DFT results

formula	method	heat of formation [eV per atom]	measured
ThSi2-type USi$_2$	PET-OMat (a learned potential that was trained on PBE), at its own relaxed structure and not DFT's	-0.33	formation enthalpy -128.1 kJ/mol (tellurium reaction calorimetry)